{"formula": "rhombohedral MgAg(10-10) slab", "sg": "R-3m, #166", "case": "6.1-Å-thick slab", "xc": "GGA-PBE", "work function [eV]": 3.73}
{"formula": "rhombohedral Ta2Nb2C3", "sg": "R3m, #160", "xc": "PET-OMAD-S (machine-learned potential)", "elastic constant C44 [GPa]": 26.19}
{"formula": "rhombohedral C3Si2", "sg": "R3m, #160", "xc": "GGA-PBEsol", "lattice constant a [Å]": 2.991, "lattice constant c [Å]": 37.52}
{"formula": "monoclinic Zn2SeTe", "sg": "Cm, #8", "case": "neutral Se antisite on the Te site, -1.5% biaxial (11-20) strain, 32-atom supercell, elemental reference states", "xc": "GGA-PBE", "remark": "doubtful: it includes the strain energy of another functional's geometry", "defect formation energy [eV]": -0.87}
{"formula": "CuTe", "case": "Cl substituting for Te in a sheet, dopant: Cl, 25%", "xc": "GGA-PBEsol", "density of states within about 0.4 eV of the Fermi level [states/eV per atom]": 0.500}
{"formula": "rhombohedral Cr2FeCoO6", "sg": "R3, #146", "xc": "r2SCAN meta-GGA", "net moment [μB per atom]": 1.10}
{"formula": "δ-Pd2Al3(0001) slab", "case": "20.9-Å-thick slab", "xc": "r2SCAN meta-GGA", "remark": "doubtful: it includes the strain energy of another functional's geometry", "surface energy [J/m²]": 1.58}
{"formula": "trigonal InGa2N3", "sg": "P3m1, #156", "case": "Mg substituting for In (site 1 of 2), on 1 of 6 sublattice sites", "xc": "MACE-MPA-0 (machine-learned potential)", "substitution energy [eV]": -1.39}
{"formula": "HfGeO4", "sg": "I41/a", "case": "(001) surface, 10.6 Å film", "xc": "SevenNet-l3i5+D3(BJ) (machine-learned potential)", "surface energy [J/m²]": 1.25}
{"formula": "wurtzite InAs(11-20) slab", "sg": "P6_3mc, #186", "case": "12.9-Å-thick slab", "experiment": "InAs (F-43m): surface energy 0.43 J/m² (single crystal, (110) face, indentation)", "xc": "r2SCAN meta-GGA", "remark": "doubtful: it includes the strain energy of another functional's geometry", "surface energy [J/m²]": 0.51}
{"formula": "rhombohedral MgZnO2(10-10) slab", "sg": "R-3m, #166", "case": "5.3-Å-thick slab", "experiment": "MgZnO2 (alloy, P63mc): band gap 4.5 eV (film)", "xc": "HSE06@PBE", "calculated band gap [eV]": 2.84}
{"formula": "RuCuAl4", "sg": "P4/mmm", "case": "neutral Cu-on-Ru antisite, 24-atom cell, from the pure elements", "xc": "GGA-PBE", "remark": "doubtful: it includes the strain energy of another functional's geometry", "defect formation energy [eV]": 1.49}
{"formula": "rock-salt InN", "xc": "GGA-PBE", "remark": "doubtful", "shear modulus (Hill average) [GPa]": 95.24, "Young's modulus (Hill average) [GPa]": 238.6, "elastic constant C11 [GPa]": 264.4, "elastic constant C12 [GPa]": 108.6, "elastic constant C44 [GPa]": 108.9, "Poisson's ratio (Hill average)": 0.252}
{"formula": "orthorhombic MnIrSi", "sg": "Pnma, #62", "xc": "PET-OMat-S (machine-learned potential)", "energy of formation [eV per atom]": -0.55}
{"formula": "monoclinic TaNb2MoAs8", "sg": "Cm, #8", "case": "Al substituting for As (next to 3 Nb and 2 Ta), dopant: Al, 6.25%", "xc": "GGA-PBEsol", "density of states within about 0.4 eV of the Fermi level [states/eV per atom]": 0.313}
{"formula": "trigonal Si2CGe", "sg": "P3m1, #156", "case": "neutral vacancy on the Si sublattice (site 1 of 6), 36-site supercell", "xc": "GGA-PBE", "largest shift of a host atom [Å]": 0.490}